First-principles data

Crystal, Symmetry, System, observed, Theory, Remark, Result
pyrite-type CdSe2, -, "+2% biaxial strain in the (001) plane, other dimensions held", -, HSE06@PBE, -, calculated band gap 1.42 eV
corundum-type In2O3, -, -, -, GGA-PBEsol, doubtful, hole mass (harmonic mean over directions) 1.596 m_e
orthorhombic InGaPSb, Pmm2, "+2% biaxial strain in the (001) plane, other dimensions held", -, PBE+D3(BJ), -, "energy relative to the unstrained cell 7.545 meV/atom; mean in-plane stress, positive in tension 2.345 GPa"
WSSe, -, 2D form, -, TPSS, -, calculated band gap 1.78 eV
cristobalite-like BPO4, -, -, -, MACE-MPA-0 (machine-learned potential), without LO-TO splitting, highest zone-center phonon 1087 cm⁻¹
orthorhombic SnSiO4, Pmn21, +0.75% biaxial strain in the (100) plane, -, HSE06@PBE, -, calculated smallest direct gap 3.763 eV
tetragonal Cd3SnS2Te2, P4/mmm, at 2 GPa, -, vdW-DF-cx, -, density of states within about 0.2 eV of the Fermi level 0.188 states/eV per atom
tetragonal Pb3ZrTi2O9, P4mm, -, -, SevenNet-0 (machine-learned potential), -, bulk modulus 59 GPa
rhombohedral Hf2ZrTiN4, R3m, +0.5% uniaxial strain along [11-20], -, GGA-PBEsol, -, calculated band gap 0.00 eV
tetragonal SrTiO3, P4mm, at 10 GPa, SrTiO3 (Pm-3m) at ambient pressure: volume 11.91 Å³/atom (diffraction), PET-OMat-S (machine-learned potential), -, volume 11.6 Å³ per atom
monoclinic Zn4Se3Te, Cm, +2% uniaxial strain along [010], -, Stillinger-Weber (force field), -, "energy relative to the unstrained cell 2.975 meV/atom; uniaxial stress, positive in tension 1.979 GPa"
rhombohedral Al2PAs, R3m, "+1.5% uniaxial strain along [11-20], other dimensions held", -, HSE06@PBE, -, calculated smallest direct gap 2.726 eV
orthorhombic BaSrTi2O6, Imm2, +1.2% uniaxial strain along [100], -, rigid-ion Morse (force field), doubtful, volume 12.5 Å³ per atom
orthorhombic SiGe3O8, Immm, -3% biaxial strain in the (001) plane, -, GGA-PBE, -, "hole mass (harmonic mean over directions) 1.302 m_e; energy relative to the unstrained cell 38.27 meV/atom; mean in-plane stress, positive in tension -22.86 GPa"
trigonal Hg2SeTe, P3m1, -, -, GGA-PBE, doubtful: it includes the strain energy of another functional's geometry, formation energy -0.13 eV per atom
tetragonal ZrTiO4, P4/nbm, -, "ZrTiO4 (alloy, Pbcn): band gap 3.65 eV (diffuse reflectance at room temperature)", B3LYP, -, calculated smallest direct gap 4.819 eV